{"compound": "MgHg3S4", "space_group": "P-43m", "method": "r2SCAN+rVV10", "incompressibility [GPa]": 61}
{"compound": "Mn2Co3Al", "space_group": "Cmmm", "system": "(010) face", "method": "RPBE", "RPBE molecular adsorption energy of N2 [eV]": -0.39}
{"compound": "ZrVSi", "space_group": "P4/nmm", "method": "DFT-r2SCAN", "γ (most stable face and termination) [J/m²]": 2.09, "work function Φ for the most stable facet and termination [eV]": 2.82}
{"compound": "BaAl2Te4", "space_group": "P4/nbm", "system": "(100) face", "method": "r2SCAN+rVV10", "surface energy per unit area [J/m²]": 0.3}
{"compound": "beta-ZnMoO4", "method": "r2SCAN+rVV10", "magnetic moment [μB/atom]": 0.0}
{"compound": "Rb3As", "space_group": "P6_3/mmc", "system": "(10-10) face", "method": "r2SCAN+rVV10", "surface energy per unit area [J/m²]": 0.2}
{"compound": "Fe11O12", "space_group": "P-1", "method": "DFT-HSE06", "mean atomic volume [Å³/atom]": 10}
{"compound": "SrLa2SnO6", "space_group": "R-3", "method": "r2SCAN+U ΔSCF, scaled to measurement", "est. first 4f-to-5d transition energy of Ce(III) in absorption [eV]": 3.65}
{"compound": "K2CuNbSe4", "space_group": "Fddd", "system": "(011) face", "method": "r2SCAN+rVV10", "surface energy per unit area [J/m²]": 0.2}
{"compound": "rhombohedral Sb", "space_group": "R-3m", "method": "r2SCAN+D4", "ρ [g/cm^3]": 6.54, "Fermi-level density of states [per eV per atom]": 0.07, "expt.": "density = 6.68 g/cm³ (grey, 293 K)"}
{"compound": "Ag2HfSe2S", "space_group": "Cmc2_1", "method": "r2SCAN+rVV10", "mean atomic volume [Å³/atom]": 25}
{"compound": "ScNbNi2Sn2", "space_group": "I-42d", "method": "DFT-r2SCAN", "ρ [g/cm^3]": 7.49, "energy relative to competing phases [meV atom⁻¹]": -117, "cohesive energy Ec [eV/atom]": 4.97}
{"compound": "β-NaVO3", "space_group": "Pnma", "method": "a search for hops corrected in HSE06 (with a learned potential, which alone relaxed some or all structures)", "copper interstitial migration energy along the most favorable pathway (HSE06) [eV]": 0.09}
{"compound": "InGa3Al8P12", "space_group": "P1", "method": "B3LYP", "formation enthalpy [eV/atom]": -0.8}
{"compound": "HoIn", "space_group": "Pm-3m", "method": "DFT-r2SCAN", "mean atomic volume [Å³/atom]": 26, "expt.": "volume = 26.88 Å³/atom (diffraction)"}
{"compound": "Sc4SeS3", "space_group": "Cmmm", "system": "interstitial B", "method": "DFT-r2SCAN", "single-atom boron binding energy in the host [eV]": -3.14, "change in cell volume induced by one extra boron atom [Å^3]": 20.0, "difference in total cell magnetic moment (with minus without one interstitial B atom) [μ_B]": 0.00}